Computed values

crystal; symmetry; system; theory; remark; result; expt.
MgZr2Rh3; P4/mmm; -; PET-OMat-S (machine-learned potential); without LO-TO splitting; highest phonon wavenumber at q = 0 (without LO–TO splitting) 312 cm-1; -
ScAgZnAl; F-43m; -; hybrid DFT (HSE06); -; mean atomic volume 17.2 Å^3/atom; -
orthorhombic Ca4SeTe3; Cmmm; -; r2SCAN+SOC; doubtful: it includes the strain energy of another functional's geometry; formation enthalpy -2.00 eV per atom; -
orthorhombic potassium sodium iodide K2NaI3; Immm; -; HSE06+BSE; -; BSE refractive index at 589 nm 1.980; -
rhombohedral Br6INa; R-3; -; DFT (PBEsol); -; bulk modulus B0 13 GPa; -
tetragonal indium gallium aluminum antimonide In2GaAlSb4; P-4m2; -; DFT (r2SCAN); -; mean atomic volume 32.1 Å^3/atom; -
rhombohedral scandium oxide; R-3c; -; DFT (PBEsol); -; mean atomic volume 11.5 Å^3/atom; Sc2O3 (Ia-3): volume 11.89 Å³/atom (296 K, diffraction)
rhombohedral cadmium indium tin oxide CdIn2SnO6; R3; -; r2SCAN+D3(BJ); -; orientationally averaged effective hole mass (harmonic average) 1.944 m₀; -
GeInSbSe; P3m1; -; SevenNet-l3i5+D3(BJ) (machine-learned potential); -; mean atomic volume 28.4 Å^3/atom; -
tetragonal calcium hafnium nitride CaHfN2; P4/nmm; -; B3PW91; -; mean atomic volume 15.7 Å^3/atom; -
2H-silicon carbide; P63mc; -; DFT (PBEsol); -; "lowest ω_opt(Γ) (< 0 if imaginary) 253.3 cm-1; mean κ_lat (T = 300 K) 500.8 W/(m K); κL (⊥ c, 300 K) 522.9 W/(m K); c-axis lattice thermal conductivity at 300 K 456.5 W/(m K); orientation-averaged phonon thermal conductivity at 300 K for isotopically pure material 566.5 W/(m K)"; "SiC (4H, P63mc): thermal conductivity 345 W/(m K) (single crystal, along c, 300 K, semi-insulating); SiC (6H, P63mc): thermal conductivity 4.9 W/(cm K) (single crystal, in the basal plane, 300 K, n-type, N impurity 1e17 per cm3, longitudinal heat flow); SiC (hexagonal (listed as wurtzite), P63mc): thermal conductivity 4.9 W/(cm K)"
monoclinic barium lanthanum oxide Ba3LaO4; C2/m; ε_biax = -4.5% in the (001) plane, all other strains zero; hybrid DFT (HSE06); -; "near-Fermi-level density of states (DOS, window half-width ≈ 0.2 eV) 0.198 states/eV per atom; strain-induced change in total energy 56.81 meV per atom; average in-plane stress (σxx + σyy)/2 (tensile > 0) -11.53 GPa"; -